CaAs (P-62m): calculated and measured properties

Volume
- calculated, r2SCAN+rVV10: 26.04 Å³/atom
- calculated, PBEsol: 25.65 Å³/atom
- calculated, HSEsol: 25.77 Å³/atom
- calculated, MS-PBEl: 27.34 Å³/atom
- calculated, PET-MAD-S 1.6 (machine-learned potential): 26.46 Å³/atom
- calculated, r2SCAN: 26.37 Å³/atom
- calculated, PET-OMat-S (machine-learned potential): 26.87 Å³/atom
- calculated, r2SCANh: 26.4 Å³/atom
- calculated, MACE-MPA-0 (machine-learned potential): 26.46 Å³/atom
- calculated, PBE: 26.64 Å³/atom
- calculated, LDA: 24.73 Å³/atom
- calculated, rev-vdW-DF2: 25.97 Å³/atom
- measured: 26.39 Å³/atom (diffraction)

Lattice constant a
- calculated, r2SCAN: 7.871 Å
- measured: 7.858 Å (diffraction)

Lattice constant c
- calculated, r2SCAN: 5.926 Å
- measured: 5.921 Å (diffraction)